compound & symmetry & method & volume [Å³ per atom] & lab value \\
\hline
Ag$_3$PdBr$_2$Cl$_6$ & C2/m, No. 12 & r2SCAN & 24 & - \\
Rb$_3$ScPa$_2$Te$_6$ & C2/m, No. 12 & r2SCAN+rVV10 & 36 & - \\
NbVNi & Imma, No. 74 & r2SCAN & 14 & - \\
C$_{18}$H$_{14}$ClF$_3$O$_2$ & P2$_1$, No. 4 & r2SCAN+rVV10 & 10 & - \\
NbMnRu$_2$ & P4/mmm, No. 123 & r2SCAN & 15 & - \\
Ca$_4$MgNb$_3$N$_8$ & R-3m, No. 166 & r2SCAN & 12 & - \\
MnCo2Ga8 & Cmmm & r2SCAN & 16 & - \\
C19H11Cl2MnN3 & P-1 & r2SCAN+rVV10 & 11 & - \\
Sc$_6$GaAs$_2$S$_3$ & C2/m, No. 12 & r2SCAN & 19 & - \\
CuSe2O5 & P21/c & r2SCAN & 14 & CuSe2O5 (C2/c): volume 13.97 Å³/atom (292 K, diffraction) \\
Na$_2$ScNpTe$_4$ & P2/m, No. 10 & r2SCAN+rVV10 & 31 & - \\
Na3Cr2SbS6 & C2/m & r2SCAN & 20 & - \\
BaNiNp$_2$S$_4$ & Cmcm, No. 63 & r2SCAN & 23 & - \\
FrCuS & Cmcm, No. 63 & r2SCAN+rVV10 & 34 & - \\
Ca4MgAl2Si3O14 & P1 & r2SCAN & 13 & - \\
Cu$_2$AuF$_8$ & P-1, No. 2 & r2SCAN+rVV10 & 13 & - \\
LaMg$_2$Zn$_2$In$_2$ & R-3m, No. 166 & r2SCAN & 23 & - \\
MgFe4Ge6 & I-42m & r2SCAN & 15 & - \\
Y$_3$AgSiS$_7$ & P6$_3$, No. 173 & r2SCAN & 21 & - \\
Ti$_6$Co$_7$Ga$_{16}$ & I4/mmm, No. 139 & r2SCAN & 14 & - \\
K3Pm2TmSe6 & C2/m & r2SCAN+rVV10 & 29 & - \\
Ca$_2$Pt$_4$Sn$_3$ & Cmce, No. 64 & r2SCAN & 21 & - \\
GdCu$_2$Si$_2$ & I4/mmm, No. 139 & r2SCAN & 16 & volume 15.37 Å³/atom (diffraction) \\
Ag$_3$Bi$_3$InSe$_8$ & R-3m, No. 166 & r2SCAN+rVV10 & 25 & - \\
Cu$_{15}$Ti$_2$V$_3$S$_{20}$ & P-42m, No. 111 & r2SCAN & 20 & - \\
Ba$_2$Au$_6$Si$_3$ & P-62m, No. 189 & r2SCAN & 22 & - \\
Y2PuN3 & C2/m & r2SCAN & 15 & - \\
Cu2TiV3(PO4)6 & P1 & r2SCAN+U & 12 & - \\
SrRh$_{12}$B$_6$ & R-3m, No. 166 & r2SCAN & 13 & - \\
Na2CePuBr8 & P2/m & r2SCAN+U & 35 & - \\
Sr$_4$Pt$_3$Zn & Pmm2, No. 25 & r2SCAN & 28 & - \\
CsErP$_2$O$_7$ & P2$_1$/c, No. 14 & r2SCAN & 17 & - \\